Compound; Symmetry; Case; Theory; V/N [Å³/atom]; experimental value
B2 ScCu; Pm-3m; -; PET-OMat-S (machine-learned potential); 17.2; volume = 17.26 Å³/atom (diffraction)
perovskite KZnF3; Pm-3m, cubic; -; PET-MAD-S 1.6 (machine-learned potential); 13.2; volume = 13.29 Å³/atom (diffraction)
3C-SiC; -; under biaxial strain of -1.2% in the (001) plane; DFT-PBEsol; 10.2; unstrained SiC (F-43m): volume = 10.35 Å³/atom (diffraction)
hexagonal NiSe; -; -; DFT-PBE; 15.5; volume = 15.55 Å³/atom (diffraction)
nickeline (NiAs); P6_3/mmc, hexagonal; under biaxial strain of -1% in the (0001) plane; DFT-PBEsol; 13.7; unstrained NiAs (P63/mmc): volume = 14.07 Å³/atom (diffraction)
LiNi3H4; Pm-3m, cubic; -; DFT-PBEsol; 6.1; -
cubic TaC; -; at a pressure of 2 GPa; PET-OMAD-S (machine-learned potential); 10.9; TaC (Fm-3m) at ambient pressure: volume = 11.04 Å³/atom (diffraction)
stishovite (SiO2); P42/mnm; -; DFT-PBEsol; 7.9; volume = 7.75 Å³/atom (diffraction)
ordered Ga0.5Al0.5N; P4/mmm, tetragonal; under biaxial strain of +2.4% in the (001) plane; DFT-PBEsol; 9.1; -
PtAl; I4_1/amd, tetragonal; -; DFT (r2SCAN); 14.5; -
CdHgSe2; P-4m2; -; DFT-PBE; 30.2; -
AlBP2; P-4m2, tetragonal; under biaxial strain of -2.25% in the (110) plane; DFT-PBEsol; 15.3; -
shandite-type Ni3Sn2S2; R-3m, rhombohedral; under biaxial strain of +0.75% in the (0001) plane; DFT (LDA); 15.5; unstrained Ni3Sn2S2 (R-3m): volume = 16.25 Å³/atom (diffraction)
CSi3; Fmm2; -; PET-OMAD-S (machine-learned potential); 15.3; -
2H-SnS2; P-3m1; -1% biaxial strain in the (0001) plane; DFT (LDA); 21.2; -
KPbAs; P6_3/mmc, hexagonal; -; DFT-PBEsol; 33.8; -
K4H3F; Pm-3m; -; PET-OMAD-S (machine-learned potential); 20.9; -
tetragonal ZnF2; -; at a pressure of 16 GPa; DFT-PBE; 10.8; ZnF2 (P42/mnm) at ambient pressure: volume = 11.56 Å³/atom (293 K, diffraction)
ordered Sn0.25Si0.75; R3m, rhombohedral; -; PET-MAD-S 1.6 (machine-learned potential); 23.6; -
bromargyrite (AgBr); -; -; DFT-PBEsol; 22.8; volume = 24.04 Å³/atom (diffraction)
Pd; -; -; DFT (r2SCAN); 14.9; volume = 14.71 Å³/atom (diffraction)
ordered Si0.5Ge0.5O2; I4_1md, tetragonal; -; DFT-PBEsol; 8.6; -
GaAs; -; under biaxial strain of +1.5% in the (001) plane; GFN1-xTB (tight binding); 24.4; unstrained GaAs (F-43m): volume = 22.59 Å³/atom (diffraction)
Cs2NaVCl6; Fm-3m, cubic; -; PET-OMat-S (machine-learned potential); 28.8; volume = 27.72 Å³/atom (296 K, diffraction)
Cu; -; under biaxial strain of +1.6% in the (001) plane; DFT (r2SCAN); 11.5; unstrained Cu (Fm-3m): volume = 11.81 Å³/atom (diffraction)
NbVN2; P-6m2; -; DFT (r2SCAN); 9.7; -
Ti2InC; P63/mmc; +1% biaxial strain in the (0001) plane; DFT-PBEsol; 14.9; -
cubic perovskite LiBaF3; -; uniaxially strained by +3% along [001]; DFT-PBEsol; 12.6; -
TiMo2; I4/mmm, tetragonal; -; DFT (r2SCAN); 15.7; -
rock salt BaS; Fm-3m, cubic; -; DFT-PBE; 33.5; volume = 32.58 Å³/atom (diffraction)
Ta3Sb; Pm-3n; -; MS2; 17.9; volume = 18.24 Å³/atom (diffraction)
InBAs2; R3m, rhombohedral; -; DFT-PBE; 21.3; -